## α-caesium tetraiodocadmate (P2$_1$/m)
r²SCAN+rVV10 results
enthalpy of formation: -1.4 eV per atom

## mercury manganese bromide HgMnBr$_4$ (R-3m)
r²SCAN+U+rVV10 results
mass density: 5.65 g/cc
E$_{hull}$ (compound itself excluded from the hull): 15 meV atom⁻¹

## thallium molybdenum telluride TlMo$_3$Te$_3$ (P6$_3$/m)
r²SCAN+rVV10 results
average volume per atom: 26 A^3/atom
expt.: volume = 25.20 Å³/atom (diffraction)

## ThAsTe (P4/nmm)
r²SCAN results
enthalpy of formation: -1.4 eV per atom